DFT results

When Rb6BaBr8 [Fm-3m] is calculated with r²SCAN+rVV10, the electric field gradient Vzz at Rb is 0.78 ×10²¹ V/m², the Rb-site field-gradient asymmetry parameter is 0.69, the absolute value of the nuclear quadrupole coupling constant of rubidium is 2.51 MHz, the highest Rb NQR frequency is 1.35 MHz and the electric field gradient Vzz at Ba is 0.00 ×10²¹ V/m².
When C17H38N4O3 [P1] is calculated with r²SCAN with spin–orbit coupling, the spin-splitting energy ΔE (VB) is 0.00 meV and the CB spin splitting is 0.00 meV.
We ran r2SCAN on PdAu6Sn [P-6m2] and found that its volume per atom is 17.8 Å³/atom.
When Zr₃Ge [I4̄, No. 82] is calculated with r2SCAN, the single-crystal elastic constant C11 is 193 GPa, the single-crystal elastic constant C12 is 82.7 GPa, the single-crystal elastic constant C13 is 67.1 GPa, the single-crystal elastic constant C33 is 205 GPa, the single-crystal elastic constant C44 is 54.1 GPa and the single-crystal elastic constant C66 is 57.3 GPa.
We ran r2SCAN on Na₄Pa₃NbN₈ [R3̄m, No. 166] and found that its mean Na Bader volume is 8.9 Å^3, its mean Pa Bader volume is 16.9 Å^3, its mean Nb Bader volume is 11.1 Å^3 and its mean N Bader volume is 17.0 Å^3.
When Li₆Tl₃In [P2₁/m, No. 11] is calculated with r2SCAN, the unscreened Drude ħω_p is 4.93 eV, the lowest of the three principal unscreened plasma energies is 4.50 eV, the energy of the lowest plasmon mode is 10.55 eV, the −ε1/ε2 at 633 nm is 1.4, the percentage of solar radiation absorbed by an opaque slab is 19 % and the light transmittance τv of a 10 nm layer is 23 %.
When C16H6O10V2 [I4122] is calculated with r²SCAN+rVV10, the absolute difference between majority- and minority-spin VBM energies is 1.30 eV and the opposite-spin CBM relative to the overall CBM is 0.76 eV.
When Fe₃PtP₄ [Pm, No. 6] is calculated with r2SCAN, the Fermi-level density of states is 0.16 per eV per atom.
We ran r²SCAN+rVV10 on PbBeF4 [Pnma] and found that its volume per atom is 13.6 Å³/atom. Measurements on it find a volume of 12.91 Å³/atom (diffraction).
When C17H12BrCl4NO2 [P21] is calculated with r²SCAN+rVV10, the volume per atom is 12.0 Å³/atom.
When RhPtGe₂ [Pmn2₁, No. 31] is calculated with r2SCAN, the mean Rh Bader volume is 16.5 Å^3, the mean Pt Bader volume is 19.1 Å^3 and the mean Ge Bader volume is 13.6 Å^3.
When Mg₂Mn₃O₈ [P6₃mc, No. 186] is calculated with r²SCAN+U, the density of states effective mass for electrons is 1.9 mₑ, the conduction band effective density of states Nc at room temperature is 6.4e+19 per cm³, the ΔE to next CB (same spin) is 0.06 eV, the spin splitting between the conduction band edges is 0.63 eV, the mh* is 5.1 mₑ and the effective hole mass for density of states calculations is 4.4 mₑ.